Within r²SCAN, ordered Ba0.5Sr0.5LaNO (R3m, No. 160) (superlattice period 1 + 1) is found to have an E_form of -2.22 eV/atom. Li2SiS3 (Cc, No. 9) was studied in PBEsol, where its mass density equals 1.975 g/cm3, its average nearest-neighbour interatomic distance equals 2.206 Å, its cell parameter a equals 6.438 Å, its lattice constant b equals 11.96 Å, its c-axis lattice parameter equals 6.186 Å and its conventional unit cell angle β equals 102.7 deg. Measurements on Li2SiS3 (equilibrium orthorhombic, Cmc21) find a density of 1.97 g/cm³ (calculated from lattice parameters). Within PET-OMat-S (machine-learned potential), Ni4Si (Cmmm, No. 65) is found to have an E_form of -0.19 eV/atom. Pd2CuNiIn4Bi2 (P3m1, No. 156) (superlattice period 1 + 1) was studied in HSE06 (remark: doubtful: it includes the strain energy of another functional's geometry), where its E_form equals -0.24 eV/atom. A free-standing 2D crystal of Ni3GeTe2 was studied in rVV10, where its E_form equals -0.11 eV/atom. Within r²SCAN, chalcopyrite silver thiogallate (I-42d, No. 122) is found to have a V/N of 21.5 Å^3/atom. Experimentally, AgGaS2 (I-42d) has a volume of 21.30 Å³/atom (diffraction). Within r²SCAN+D3(BJ), 4Hb-TaS2 (P63/mmc) is found to have a V/N of 19.2 Å^3/atom. Measurements on TaS2 (Fmm2) find a volume of 35.06 Å³/atom (diffraction). Mn2Mo2Fe (P4/n, No. 85) (superlattice period 2 + 2) was studied in SevenNet-l3i5 (machine-learned potential), where its E_form equals 0.08 eV/atom. Pd2NiPtSi2 (P21/m) (2 + 2 superlattice) was studied in MACE-MPA-0 (machine-learned potential), where its compression modulus equals 176 GPa. Ba3STe2 (P-3m1, No. 164) was studied in PBEsol, where its E_form equals -1.86 eV/atom. Within PET-OMat-S (machine-learned potential), MnNiSi (Pnma) is found to have an E_form of -0.50 eV/atom. rocksalt scandium mononitride (Fm-3m, No. 225) was studied in RPA@r²SCAN, where its E_form equals -2.10 eV/atom. As measured, it has a formation enthalpy of -297.9 kJ/mol, or -1.544 eV/atom (NaCl type, 298 K).